{"compound": "lead difluoride", "space_group": "Fm-3m, #225", "system": "ε_biax = -1.5% in the (111) plane", "experimental value": "unstrained PbF2 (Fm-3m): band gap = 5.84 eV (298 K, reflectance)", "method": "GW (G₀W₀@PBE)", "calculated band gap [eV]": 6.21}
{"compound": "rhombohedral perovskite caesium germanium chloride", "system": "cell parameters taken from CsGeBr₃", "method": "rSCAN", "calculated band gap [eV]": 2.38}
{"compound": "PbBi₂S₂Te₂", "space_group": "R3m, #160", "method": "rev-vdW-DF2", "calculated band gap [eV]": 0.00}
{"compound": "indium(III) phosphide", "space_group": "P6₃mc, #186", "system": "P = 10 GPa", "experimental value": "InP (P63mc): band gap = 1.42 eV (nanostructure, 300 K, photoluminescence)", "method": "GGA-PBE", "calculated band gap [eV]": 1.19}
{"compound": "SrCaZr₂O₆", "space_group": "P4/mmm, #123", "method": "GGA-PBE", "calculated band gap [eV]": 3.30}
{"compound": "Pd₂GeBi", "space_group": "Cm, #8", "system": "+1% uniaxial strain parallel to [100]", "method": "GGA-PBEsol", "calculated band gap [eV]": 0.00}
{"compound": "CoAuSe₄", "space_group": "P2₁/c, #14", "method": "GGA-PBE", "calculated band gap [eV]": 0.00}
{"compound": "CdMg₄SSe₄", "space_group": "Imm2, #44", "method": "GGA-PBE", "calculated band gap [eV]": 2.16}
{"compound": "Ba3CaN2O", "space_group": "P4/mmm", "method": "GGA-PBEsol", "calculated band gap [eV]": 0.00}
{"compound": "GaAlAs₂", "space_group": "P3m1, #156", "system": "P3m1-ordered, unlike-pair fraction 17%", "method": "HSEsol", "calculated band gap [eV]": 1.59}
{"compound": "Sn₂Ge₃SiN₈", "space_group": "Cm, #8", "system": "+2.4% [001] uniaxial strain, lateral dimensions fixed", "method": "PW91", "calculated band gap [eV]": 0.79}
{"compound": "Nd₂Li₃Ag", "space_group": "R-3m, #166", "system": "+3% [0001] uniaxial strain, lateral dimensions fixed", "method": "GGA-PBEsol", "calculated band gap [eV]": 0.00}
{"compound": "BaSrBi₆", "space_group": "P4/mmm, #123", "method": "GGA-PBE", "calculated band gap [eV]": 0.00}
{"compound": "Mg₅Co₉P₇", "space_group": "P-6, #174", "system": "+2% uniaxial strain parallel to [0001]", "method": "GGA-PBE", "calculated band gap [eV]": 0.00}
{"compound": "paraelectric LiNbO3", "space_group": "R-3c", "experimental value": "LiNbO3 (R3c): optical gap = 3.95 eV (taking the gap as indirect, at an unstated temperature, by optical absorption, on a near-stoichiometric single crystal)", "method": "GGA-PBEsol", "calculated band gap [eV]": 2.54}
{"compound": "C54 TiSi2", "space_group": "Fddd", "system": "+2.4% uniaxial strain along [100]", "experimental value": "unstrained TiSi2 (Fddd): band gap = 0 eV (a metal, no gap)", "method": "r²SCAN", "calculated band gap [eV]": 0.00}
{"compound": "Ga3AlO6", "space_group": "R3", "experimental value": "Al0.5Ga1.5O3 (alloy, monoclinic beta, C2/m): band gap = 5.15 eV (film, XPS energy loss onset)", "method": "rSCAN", "calculated band gap [eV]": 3.66}
{"compound": "La₃Al₃N₂O₆", "space_group": "Cm, #8", "system": "-2.4% uniaxial strain parallel to [001]", "method": "revPBE", "calculated band gap [eV]": 2.64}
{"compound": "K₃CO₃F", "space_group": "R-3c, #167", "system": "ε_biax = +1% in the (10-10) plane", "method": "HSE06@PBE", "calculated band gap [eV]": 5.59}
{"compound": "W₂Mo₂SSe₇", "space_group": "Pm, #6", "system": "ε_biax = +3% in the (001) plane", "method": "HSE06@PBE", "calculated band gap [eV]": 1.10}
{"compound": "Be₃Ti", "space_group": "R-3m, #166", "system": "+2.4% [11-20] uniaxial strain, lateral dimensions fixed", "method": "r²SCAN", "calculated band gap [eV]": 0.00}
{"compound": "ZrTiSnTe₆", "system": "ultrathin sheet", "method": "HSE06", "calculated band gap [eV]": 0.00}
{"compound": "Ga₂SeS", "space_group": "Pmn2₁, #31", "system": "P = 2 GPa", "method": "HSE06@PBE", "calculated band gap [eV]": 2.40}
{"compound": "WMoS₄", "system": "ultrathin sheet, under an in-plane biaxial strain of +0.75%", "method": "HSEsol", "calculated band gap [eV]": 2.31}
{"compound": "Bi₂Sb₂S₃Te₃", "space_group": "R3m, #160", "system": "ε_biax = +2% in the (001) plane", "method": "r2SCAN+D3(BJ)", "calculated band gap [eV]": 0.41}
{"compound": "Sr3TiMoO7", "space_group": "I4mm", "system": "+0.8% uniaxial strain along [100]", "method": "GGA-PBEsol", "calculated band gap [eV]": 0.00}
{"compound": "HfZr3O8", "space_group": "Amm2", "system": "+1.5% biaxial strain in the (001) plane, other dimensions held", "method": "GGA-PBE", "calculated band gap [eV]": 3.87}
{"compound": "stannic oxide", "space_group": "P6₂22, #180", "experimental value": "SnO2 (P42/mnm): band gap = 3.6 eV (bulk)", "method": "HSE06@PBE", "calculated band gap [eV]": 3.46}
{"compound": "FeSi-type osmium monosilicide", "space_group": "P2₁3, #198", "system": "(111) plane strained biaxially by +2%, remaining dimensions unchanged", "experimental value": "unstrained OsSi (cubic FeSi type, P213): band gap = 0.34 eV (300 K)", "method": "B3LYP", "calculated band gap [eV]": 1.53}
{"compound": "In₂AlN₃", "space_group": "I-4m2, #119", "method": "PBE0@PBE", "calculated band gap [eV]": 1.97}
{"compound": "AgAlMo₂O₈", "space_group": "P2, #3", "system": "ε_biax = -4.5% in the (001) plane", "method": "GGA-PBE", "calculated band gap [eV]": 0.74}
{"compound": "InGa5N6", "space_group": "P31m", "system": "+2% biaxial strain in the (10-10) plane, other dimensions held", "method": "HSE06@PBE", "calculated band gap [eV]": 2.23}